wurtzite InSb in P6$_3$mc was studied in GGA-PBE, where its cell parameter a equals 4.680 Å, its unit-cell parameter c equals 7.700 Å, its D$_{calc}$ equals 5.379 g/cm3 and its ⟨d$_{NN}$⟩ equals 2.871 Å. Measurements on InSb (F-43m) find a density of 5.775 g/cm³ (298 K). Measurements on InSb (P63mc) find a = 4.571, c = 7.522 Å (nanostructure, X-ray diffraction).

tetragonal AgAlTe$_2$ in I$\bar{4}$2d (-1.5% uniaxial strain along [100]) was studied in LDA, where its unit-cell parameter c equals 12.12 Å, its D$_{calc}$ equals 5.607 g/cm3, its ⟨d$_{NN}$⟩ equals 2.634 Å, its min. Ag–1NN distance equals 2.706 Å, its maximum first-shell bond length around silver equals 2.707 Å and its ⟨ε$_⊥$⟩ equals 0.609 %. In experiments on unstrained AgAlTe2 (I-42d), c = 11.85 Å.

trigonal InGaAlAs$_3$ in P3m1 was studied in PET-OMat-S (machine-learned potential) (remark: without LO-TO splitting), where its highest phonon wavenumber at q = 0 (without LO–TO splitting) equals 345 cm⁻¹.

trigonal CoZnOS in P3m1 was studied in MACE-MPA-0 (machine-learned potential), where its V/N equals 15.8 Å3/atom.

Sc2TaVO8 in I-4 (+1.5% biaxial strain in the (001) plane) was studied in r²SCAN+rVV10, where its calculated bandgap energy equals 2.79 eV.

Within GGA-PBE, hexagonal Pt$_2$Ge in P6$_3$/mmc (on the lattice of Co2Ge) is found to have a ⟨d$_{NN}$⟩ of 2.371 Å and a first-shell ⟨d⟩ at the Pt site of 2.566 Å.

cubic Au$_4$PbBi in F$\bar{4}$3m (+0.8% biaxial strain in the (001) plane) was studied in GGA-PBE, where its V/N equals 22.4 Å3/atom.

Within rev-vdW-DF2, TiF2Cl2 in Cmmm (-0.5% biaxial strain in the (010) plane) (remark: doubtful) is found to have a conduction-band effective mass of 1.44 mₑ.

Within LDA, cubic Co$_2$AlGa in Fm$\bar{3}$m (on the lattice of Co2MnGa) is found to have a net spin moment of 0.00 Bohr magnetons per atom.

LaRbS2 in R-3m ((10-10) in-plane biaxial strain of -1.2%) was studied in HSE06@PBE, where its calculated bandgap energy equals 3.48 eV. In experiments on LaRbS2 (R-3m), the band gap is 3.84 eV (doped, band edge in photoluminescence excitation).

orthorhombic Sn$_2$GeSiO$_8$ in Pmmm (+1.6% uniaxial strain along [100], other dimensions held) was studied in GGA-PBE, where its conduction-band effective mass equals 0.18 mₑ.

Within GGA-PBEsol, chalcopyrite MgSiN$_2$ is found to have a calculated minimum direct band gap of 3.568 eV. Measurements on MgSiN2 (Pna21) find a smallest direct gap of 6.35 eV (film, optical transmittance).

SnSiO4 in P21 was studied in GGA-PBEsol, where its E$_{form}$ equals -2.14 eV/atom.

rhombohedral SnSiO$_3$ in R$\bar{3}$ was studied in MACE-MPA-0 (machine-learned potential), where its B$_0$ equals 66 GPa.

Within PET-OMat-S (machine-learned potential), tetragonal PbSiGe$_2$ in P$\bar{4}$m2 is found to have a B$_0$ of 48 GPa.

Within GGA-PBE, hexagonal Mg$_2$MoB$_6$ in P6/mmm is found to have an E$_{form}$ of -0.24 eV/atom.

Within PET-OMAD-S (machine-learned potential), Cu6TaNbSe8 in P-42m is found to have a lowest ω$_{opt}$(Γ) (< 0 if imaginary) of 36.13 cm⁻¹.

Within LDA, orthorhombic PtSn$_4$ in Ccce is found to have a near-Fermi-level density of states (DOS, window half-width ≈ 0.2 eV) of 0.328 states/eV per atom.

HfSiO4 in P-4m2 (at 20 GPa) was studied in GGA-PBE, where its V/N equals 9.3 Å3/atom. Measurements on HfSiO4 (I41/amd) at ambient pressure find a volume of 10.73 Å³/atom (diffraction).

hexagonal Ta$_2$Nb$_3$N$_5$ in P$\bar{6}$m2 was studied in SevenNet-l3i5 (machine-learned potential), where its Hill-averaged shear modulus G$_H$ equals 188.7 GPa, its polycrystalline Young's modulus (Hill) equals 477.0 GPa, its C$_{11}$ equals 556.1 GPa, its C$_{12}$ equals 248.8 GPa, its C$_{13}$ equals 152.5 GPa and its C$_{33}$ equals 828.5 GPa.

Within r²SCAN+D3(BJ)-ATM, rhombohedral HfZr$_4$O$_{10}$ in R$\bar{3}$m (at 10 GPa) is found to have a calculated bandgap energy of 4.01 eV.

tetragonal InAlN$_2$ in P$\bar{4}$m2 was studied in MACE-MPA-0+D3(BJ) (machine-learned potential), where its V/N equals 12.7 Å3/atom.

trigonal In$_4$Al$_2$P$_3$Sb$_3$ in P3m1 was studied in MACE-MPA-0 (machine-learned potential), where its V/N equals 29.1 Å3/atom.

Within r²SCAN, Al3PAs2 in I-4m2 is found to have a calculated minimum direct band gap of 2.194 eV.

monoclinic Mn$_5$Fe$_5$B$_4$Si$_2$ in Cm was studied in PET-OMat-S (machine-learned potential), where its Hill-averaged shear modulus G$_H$ equals 123.0 GPa and its polycrystalline Young's modulus (Hill) equals 305.3 GPa.

Within LDA, NaSbO3 in Pm-3m is found to have a B$_0$ of 170 GPa.

Within LDA, trigonal In$_2$PSb in P3m1 (+1% biaxial strain in the (0001) plane) is found to have a near-Fermi-level density of states (DOS, window half-width ≈ 0.2 eV) of 0.059 states/eV per atom, a strain energy per atom of 1.978 meV atom⁻¹ and a mean in-plane normal stress in the tension-positive convention of 1.088 GPa.

Within LDA, orthorhombic PdNiSi$_2$ in Pmn2$_1$ (remark: doubtful: it includes the strain energy of another functional's geometry) is found to have an E$_{form}$ of -0.56 eV/atom.

trigonal CoNi$_2$Si$_6$ in P$\bar{3}$m1 was studied in WC, where its near-Fermi-level density of states (DOS, window half-width ≈ 0.2 eV) equals 0.192 states/eV per atom.

Within GGA-PBEsol, hexagonal YRu$_3$Si$_2$ in P6/mmm is found to have a near-Fermi-level density of states (DOS, window half-width ≈ 0.2 eV) of 0.935 states/eV per atom.

Within revTPSS, FePdCo2 in P4/mmm is found to have a near-Fermi-level density of states (DOS, window half-width ≈ 0.2 eV) of 0.810 states/eV per atom, a spin polarisation near the Fermi level of -66.31 % and a maximum atom-resolved spin moment of 2.812 μB.

tetragonal Eu$_2$SeTe in P4/mmm was studied in PET-OMat-S (machine-learned potential), where its C$_{44}$ equals 17.52 GPa, its Hill-averaged Poisson ratio equals 0.219, its polycrystalline longitudinal elastic wave velocity v$_l$ equals 3.304 km s⁻¹, its v$_t$ (polycrystal) equals 1.982 km s⁻¹ and its θ$_D$^el equals 205.3 K.